PBE run on Fe₅NiC₂ (C2) finished: magnetization M = 1.20 μB/atom
RPBE+D3(BJ) run on In₂Al₃P₅(100) surface (Imm2), 4.0 Å thick finished: electron affinity χ = 3.60 eV
r²SCAN run on α-CdIn₂Se₄, neutral F interstitial defect (Fᵢ), relative to the pure elements, supercell of 28 atoms (remark: doubtful: it includes the strain energy of another functional's geometry) finished: formation enthalpy = -1.63 eV
PBEsol run on SiO2 (C2221) finished: average volume per atom = 15.2 Å^3/atom; vs lab value: volume = 15.08 Å³/atom (diffraction)
PBEsol run on CeNi2GaAs (Fmm2) finished: near-Fermi-level density of states (DOS, window half-width ≈ 0.4 eV) = 1.822 states/eV per atom
PBE run on wurtzite CuI (P63mc), (10-10) surface, 14.9 Å film finished: IP = 4.69 eV; vs lab value: CuI (F-43m): ionisation energy = 5.2 eV
PBEsol run on LaSbTe(100) surface (P4/nmm), 10.9 Å thick finished: E_vac − EF = 4.34 eV
RPBE run on Pb₂SnSe₃(112̄0) surface (P3̄m1), 8.5 Å thick finished: electron affinity χ = 3.49 eV